First-principles data

Compound & Space group & System & Theory & Computed band-gap energy [eV] & expt. \\
\hline
trigonal C6H16ClN & P31c & under an applied pressure of 2 GPa & HSE06+D3(BJ) & 7.62 & - \\
rhombohedral SnMnAgTlCl6 & R3 & - & HSE06 & 3.47 & - \\
AlB2-type ZrB2 & - & - & HSE06 & 0.00 & - \\
ilmenite-type MgGeO3 & - & -1% [1-100] uniaxial strain & optPBE-vdW & 3.72 & unstrained MgGeO3 (Pbca): optical gap = 5.68 eV (polycrystal, 295 K, diffuse reflectance) \\
trirutile TiLi2F6 & - & under an applied pressure of 6 GPa & GW (G₀W₀@HSE06) & 9.60 & - \\
cubic MgCu3 & Pm-3m & using the Cu3Ag cell parameters & HSE06 & 0.00 & - \\
B-Ta2O5 & C2/c & +1.5% biaxial strain in the (001) plane, other dimensions held & evGW0@r2SCAN & 4.75 & unstrained Ta2O5 (phase not stated): band gap = 3.9 eV \\
rhombohedral ZrPbLa2O6 & R3 & - & HSE06 & 4.21 & - \\